First-principles data

Calculations on V2Mo3O14 (P21/m) with DFT-HSE06 yield a calculated VBM–CBM gap of 2.30 eV.
Calculations on orthorhombic Be₂O₃Zn (Cmc2₁) with r2SCAN+rVV10 yield a calculated VBM–CBM gap of 4.50 eV.
With G0W0 with spin-orbit coupling, we obtain for wurtzite BeTe a calculated VBM–CBM gap of 3.14 eV. As measured, BeTe (zincblende, F-43m) has a band gap of 2.7 eV.
Calculations on tetragonal Hf₂N₂Te (P4₂/nmc) with DFT-r2SCAN yield a calculated VBM–CBM gap of 1.52 eV.
With DFT-HSE06, we obtain for orthorhombic AlBeO₄Sc (Pnma) a calculated VBM–CBM gap of 6.35 eV.
With DFT-r2SCAN, we obtain for tetragonal PdRe₂Ta₅ (P4/mmm) a calculated VBM–CBM gap of 0.00 eV.
With DFT-HSE06, we obtain for Sr4Sb2O (Pnma) a calculated VBM–CBM gap of 1.71 eV.
With r2SCAN+rVV10, we obtain for Ir4Ge3Sb6Se3 (R-3) a calculated VBM–CBM gap of 0.86 eV.
Calculations on monoclinic K₂S₃SbSe₂V (Pm) with an optimally tuned hybrid with spin-orbit coupling yield a calculated VBM–CBM gap of 3.04 eV.
Calculations on Hg4TeSe2S (I-42m) with DFT-HSE06 yield a calculated VBM–CBM gap of 0.00 eV.
Calculations on bismuthinite (Bi₂S₃) with G0W0 with spin-orbit coupling yield a calculated VBM–CBM gap of 1.49 eV. As measured, Bi2S3 (Pnma) has a band gap of 1.3 eV (298 K).
With r2SCAN+rVV10, we obtain for monoclinic Be₆Mg₂Se₅Te₃ (Pm) a calculated VBM–CBM gap of 3.11 eV.